DFT results

SnMgSe2 (P-6m2) was studied in rev-vdW-DF2 (remark: doubtful: it includes the strain energy of another functional's geometry), where its formation enthalpy equals -0.62 eV/atom.
ordered In0.75Al0.25Sb0.5As0.5 (R3m) was studied in PBE, where its density equals 5.069 g cm⁻³, its average distance from each atom to its closest neighbor equals 2.675 angstrom, its lattice constant a equals 4.453 angstrom, its lattice parameter c equals 43.76 angstrom and its mean distance between the antimony site and the 4 closest atoms equals 2.812 angstrom.
zinc-blende ZnS (-0.5% biaxial strain in the (111) plane) was studied in CHGNet 0.3.0 (machine-learned potential), where its E(ε) − E(0) equals 0.247 meV/atom and its average in-plane normal stress (+ tensile, − compressive) equals -0.502 GPa.
MgCdZn2O4 (R3m) (+0.75% biaxial strain in the (11-20) plane) was studied in MACE-MPA-0+D3(BJ) (machine-learned potential), where its cell volume per atom equals 13.2 Å^3/atom.
NaLaTi2O6 (I-42m) was studied in PBEsol, where its lattice constant a equals 5.410 angstrom, its lattice parameter c equals 7.805 angstrom, its density equals 5.140 g cm⁻³ and its average distance from each atom to its closest neighbor equals 2.057 angstrom.
In the lab, unstrained SiO2 (phase not stated) shows a band gap of 9.0 eV (300 K). SiO2 (Pccn) (+3% biaxial strain in the (100) plane, other dimensions held) was studied in HSE06@PBE, where its calculated E_gap equals 7.18 eV.
InGa3Al2N6 (Cm) (+0.5% biaxial strain in the (001) plane) was studied in PET-MAD-S 1.6 (machine-learned potential), where its E(ε) − E(0) equals 0.600 meV/atom and its average in-plane normal stress (+ tensile, − compressive) equals 1.673 GPa.
NbWS2Se2 (P-6m2) (+3% biaxial strain in the (0001) plane) was studied in r2SCAN, where its near-Fermi-level density of states (DOS, window half-width ≈ 0.2 eV) equals 0.434 states/eV per atom.
SnGeO2S2 (Cmmm) (at 4 GPa) was studied in PBE, where its cell volume per atom equals 15.3 Å^3/atom.
Within PBEsol, ordered Ba0.5Sr0.5ZrO3 (Imm2) (at 16 GPa) is found to have a cell volume per atom of 13.0 Å^3/atom.
ordered Ga0.5Al0.5N (P3m1) was studied in r2SCAN, where its energy relative to the Cm phase equals 1.92 meV/atom.
Within PBE, InGaO3 (Cm) (+1.5% shear strain between [010] and [100]) is found to have a m_e* of 0.16 m_e.
In experiments on HfSe2 (P-3m1), the smallest direct gap is 2.02 eV (1T, reflectivity). Within LDA, 1T-HfSe2 (remark: doubtful: the gap is so narrow that the bands may be crossed or inverted) is found to have a calculated smallest direct gap of 1.240 eV.
NiTiF6 (Fm-3m) was studied in PBE, where its lowest zone-centre optic mode frequency (negative when imaginary) equals -43.20 cm-1.
GaBP2 (P3m1) (-0.8% biaxial strain in the (0001) plane) was studied in PBE+D3(BJ) (remark: without LO-TO splitting), where its ω_max(Γ) equals 715 cm-1.
HfZr2TaSi4 (Pmmm) (at 4.5 GPa) was studied in PET-MAD-S 1.6 (machine-learned potential), where its cell volume per atom equals 16.8 Å^3/atom.
ordered Hf0.5Zr0.5O2 (Pmmn) (at 1.5 GPa) was studied in PBEsol, where its lattice constant a equals 3.562 angstrom, its b lattice parameter equals 3.562 angstrom, its lattice parameter c equals 10.27 angstrom, its density equals 8.505 g cm⁻³, its average distance from each atom to its closest neighbor equals 2.067 angstrom and its smallest first-neighbour distance of hafnium equals 2.061 angstrom.
Measurements on unstrained SiC (P3m1) find a volume of 10.34 Å³/atom (diffraction). Within MEAM (force field), 10H-SiC (P3m1) (+1.2% biaxial strain in the (0001) plane) is found to have a cell volume per atom of 10.6 Å^3/atom.
ordered Mn3Sn0.5Ge0.5C (P4/mmm) (+1% uniaxial strain along [001]) was studied in SevenNet-0 (machine-learned potential), where its cell volume per atom equals 11.5 Å^3/atom.
NiV2S4 (C2/m) was studied in PBE, where its near-Fermi-level density of states (DOS, window half-width ≈ 0.2 eV) equals 0.784 states/eV per atom.
FeCuSi2 (Pmn21) was studied in LDA, where its near-Fermi-level density of states (DOS, window half-width ≈ 0.2 eV) equals 0.297 states/eV per atom, its spin polarization near the Fermi level equals 27.85 % and its largest atomic spin magnetic moment equals 1.013 μ_B.
Experiment gives Hf (P63/mmc) a volume of 22.35 Å³/atom (diffraction). Within PET-OMAD-S (machine-learned potential), β-Hf is found to have a cell volume per atom of 21.4 Å^3/atom.
hexagonal Rb3Sb (-4.5% uniaxial strain along [1-100], other dimensions held) was studied in revPBE+D3, where its lowest zone-centre optic mode frequency (negative when imaginary) equals 31.28 cm-1.
In the lab, unstrained MgO (cubic, Fm-3m) shows a static permittivity of 10. Within PBE, h-BN-type MgO (+0.75% uniaxial strain along [0001]) is found to have an ε(0) of 7.8.
NaAg3Al (P6/mmm) was studied in PET-MAD-S 1.6 (machine-learned potential) (remark: without LO-TO splitting), where its ω_max(Γ) equals 302 cm-1.
Within EAM (force field), L12 AgPt3 (-4.5% uniaxial strain along [001]) is found to have an E(ε) − E(0) of 12.61 meV/atom and a stress along the uniaxial loading direction (positive for tension) of -5.527 GPa.
Within MACE-MPA-0 (machine-learned potential), Ga2AlBSb4 (Cm) is found to have a bulk modulus B_0 of 56 GPa.
Within PBEsol, In3P2As (P3m1) is found to have a formation enthalpy of -0.19 eV/atom.
alpha-Ti (P63/mmc) (at 12 GPa) was studied in PBEsol, where its dilatation ΔV/V equals -8.329 %.
In the lab, LiNbO3 (R3c) shows a formation enthalpy of -1338 kJ/mol. rhombohedral LiNbO3 (R3c) was studied in PBE, where its formation enthalpy equals -2.62 eV/atom.
In the lab, ScNiSb (F-43m) shows a = 6.076 Å (half-Heusler, MgAgAs type, 300 K, powder X-ray diffraction). Within PBE, half-Heusler ScNiSb is found to have a density of 6.533 g cm⁻³, an average distance from each atom to its closest neighbor of 2.650 angstrom, a lattice constant a of 6.120 angstrom and a mean distance between the nickel site and the 8 closest atoms of 2.650 angstrom.
Within PBEsol, Rb2Na2PBr (P4mm) is found to have a calculated E_gap of 0.16 eV.